DFT results

With DFT (LDA), we obtain for a (010)-oriented surface of Pt3 Se4 Te2 (C2/m, monoclinic) (7.7 Å film) a D(E) averaged from about 0.2 eV below to about 0.2 eV above EF of 0.511 states/eV per atom.

Calculations on a (110)-oriented surface of ordered Hf0.5Ti0.5Si (P21/m, monoclinic) (9.0 Å film) with PW91 yield a D(E) averaged from about 0.2 eV below to about 0.2 eV above EF of 0.717 states/eV per atom.

With DFT-PBEsol, we obtain for beta-elemental tin a D(E) averaged from about 0.2 eV below to about 0.2 eV above EF of 0.467 states/eV per atom and a ⟨vF⟩ of 12.91 10⁵ m/s.

With PBE+D2, we obtain for a nanosheet of Sc2 Se1 Te2 (R-3m, rhombohedral) (3 layers) a D(E) averaged from about 0.2 eV below to about 0.2 eV above EF of 0.111 states/eV per atom.

With DFT-PBE, we obtain for a (110)-oriented surface of Mn1 Rh1 (Pm-3m, cubic) (12.7 Å film) a D(E) averaged from about 0.2 eV below to about 0.2 eV above EF of 0.946 states/eV per atom, a spin polarisation in the vicinity of the Fermi level of 49.42 % and a largest single-site spin moment (m_max) of 3.763 Bohr magnetons.

With DFT (r2SCAN), we obtain for a (010)-oriented surface of ordered PdGe0.5Si0.5 (Pmc21, orthorhombic) (12.5 Å film) a D(E) averaged from about 0.2 eV below to about 0.2 eV above EF of 0.401 states/eV per atom.

With DFT-PBEsol, we obtain for a (110)-oriented surface of elemental potassium (Im-3m, cubic) (14.8 Å film) a D(E) averaged from about 0.2 eV below to about 0.2 eV above EF of 0.801 states/eV per atom.

With PW91, we obtain for a (110)-oriented surface of Ga1 Nb2 Rh1 (Pmmm, orthorhombic) (4.6 Å film) a D(E) averaged from about 0.2 eV below to about 0.2 eV above EF of 1.139 states/eV per atom.

With rev-vdW-DF2, we obtain for a (100)-oriented surface of Pt2Mo-type VNi2 (7.5 Å film) a D(E) averaged from about 0.2 eV below to about 0.2 eV above EF of 1.084 states/eV per atom.

With DFT (LDA), we obtain for a (110)-oriented surface of CsCl-type VMn (4.0 Å film) (remark: doubtful) a D(E) averaged from about 0.2 eV below to about 0.2 eV above EF of 1.237 states/eV per atom.

With DFT (r2SCAN), we obtain for Co1 Ti1 (Pm-3m, cubic) (remark: doubtful) a D(E) averaged from about 0.2 eV below to about 0.2 eV above EF of 1.363 states/eV per atom and a ⟨vF⟩ of 3.245 10⁵ m/s.

With DFT (LDA), we obtain for a (11-20)-cut slab of barium silicide (about 10 Å thick, with Sc for the outermost Ba) a D(E) averaged from about 0.2 eV below to about 0.2 eV above EF of 0.509 states/eV per atom.

With DFT-PBEsol, we obtain for a (100)-cut slab of iridium(IV) oxide (about 11 Å thick, with S for the outermost O) a D(E) averaged from about 0.2 eV below to about 0.2 eV above EF of 0.607 states/eV per atom.

With WC, we obtain for L12-ordered Fe3Pt a D(E) averaged from about 0.2 eV below to about 0.2 eV above EF of 1.199 states/eV per atom, a spin polarisation in the vicinity of the Fermi level of -27.67 % and a largest single-site spin moment (m_max) of 2.529 Bohr magnetons. Measurements on it find an ordered moment of 2.7 μB (for Fe).

With DFT-PBEsol, we obtain for ordered Si0.5Ge0.25Sn0.25 (P3m1, trigonal) (remark: doubtful) a D(E) averaged from about 0.2 eV below to about 0.2 eV above EF of 0.063 states/eV per atom.

With AM05, we obtain for L10 FeNi a D(E) averaged from about 0.2 eV below to about 0.2 eV above EF of 0.630 states/eV per atom, a ⟨vF⟩ of 4.515 10⁵ m/s, a spin polarisation in the vicinity of the Fermi level of -30.09 % and a largest single-site spin moment (m_max) of 2.493 Bohr magnetons. In experiments on Fe0.5Ni0.5 (alloy, Fm-3m), the ordered moment is 2.54 μB (single crystal, for Fe, 300 K, disordered, neutron scattering).

Calculations on a (10-10)-cut slab of elemental ruthenium (about 9 Å thick) with DFT-PBEsol yield a D(E) averaged from about 0.2 eV below to about 0.2 eV above EF of 1.304 states/eV per atom.

With PBE+D3(BJ), we obtain for a sheet of InSbTe3 (C2/m) (2 layers) (remark: doubtful) a D(E) averaged from about 0.2 eV below to about 0.2 eV above EF of 0.127 states/eV per atom.

With DFT-PBE, we obtain for L12 Ni3Fe (Pm-3m, cubic) a D(E) averaged from about 0.2 eV below to about 0.2 eV above EF of 0.738 states/eV per atom, a ⟨vF⟩ of 2.995 10⁵ m/s, a spin polarisation in the vicinity of the Fermi level of -58.00 % and a largest single-site spin moment (m_max) of 2.849 Bohr magnetons. In experiments on Ni3Fe (Pm-3m), the ordered moment is 2.99 μB (Cu3Au type, for Fe, ordered state).

Calculations on C2 Hf3 N1 (Immm, orthorhombic) with DFT-PBEsol yield a D(E) averaged from about 0.2 eV below to about 0.2 eV above EF of 0.177 states/eV per atom.

With DFT-PBEsol, we obtain for a (110)-oriented surface of B2 HfRu (13.6 Å film) a D(E) averaged from about 0.2 eV below to about 0.2 eV above EF of 0.536 states/eV per atom.

With DFT-PBE, we obtain for NiAs-type titanium monosulphide a D(E) averaged from about 0.2 eV below to about 0.2 eV above EF of 0.610 states/eV per atom.

Calculations on a (100)-oriented surface of orthorhombic nickel monogermanide (Pnma, orthorhombic) (5.4 Å film) with DFT (r2SCAN) yield a D(E) averaged from about 0.2 eV below to about 0.2 eV above EF of 0.622 states/eV per atom.

With DFT-PBE, we obtain for a (100)-cut slab of Ni3 Pt2 (about 8 Å thick ({211} on the underlying cubic axes), with Pd for the outermost Pt) a D(E) averaged from about 0.2 eV below to about 0.2 eV above EF of 1.639 states/eV per atom, a spin polarisation in the vicinity of the Fermi level of -77.43 % and a largest single-site spin moment (m_max) of 0.908 Bohr magnetons.

With DFT-PBEsol, we obtain for a (110)-oriented surface of Cu1 Ga2 (Fm-3m, cubic) (6.1 Å film) a D(E) averaged from about 0.2 eV below to about 0.2 eV above EF of 0.422 states/eV per atom.

Calculations on a nanosheet of tantalum(IV) selenide (P63/mmc, hexagonal) (4 layers) with PBE+D3(BJ) yield a D(E) averaged from about 0.2 eV below to about 0.2 eV above EF of 0.768 states/eV per atom.

Calculations on a (100)-oriented surface of Ta1 W2 (Fmmm, orthorhombic) (8.0 Å film) with DFT-PBEsol (remark: doubtful: the cells may differ in a second way, such as a distortion that only some of them made, so their differences needn't come from the stated change) yield a D(E) averaged from about 0.2 eV below to about 0.2 eV above EF of 0.982 states/eV per atom.

With LDA (VWN), we obtain for a (11-20)-oriented surface of theta-tantalum(III) nitride (P-6m2, hexagonal) (8.8 Å film) a D(E) averaged from about 0.2 eV below to about 0.2 eV above EF of 0.513 states/eV per atom.

Calculations on the (110) surface of HfTiN2 (P4/mmm) (8.8 Å film) with DFT-PBE yield a D(E) averaged from about 0.2 eV below to about 0.2 eV above EF of 0.500 states/eV per atom.

With LDA (VWN), we obtain for Al2 Co1 Ru1 (P4/mmm, tetragonal) a D(E) averaged from about 0.2 eV below to about 0.2 eV above EF of 0.550 states/eV per atom and a ⟨vF⟩ of 3.974 10⁵ m/s.

With DFT-PBEsol, we obtain for a (110)-oriented surface of Au1 Cu1 In1 Li1 (F-43m, cubic) (8.8 Å film) a D(E) averaged from about 0.2 eV below to about 0.2 eV above EF of 0.385 states/eV per atom.

Calculations on a (001)-cut slab of nickel monoxide (about 10 Å thick) with BLYP (remark: doubtful) yield a D(E) averaged from about 0.2 eV below to about 0.2 eV above EF of 1.114 states/eV per atom.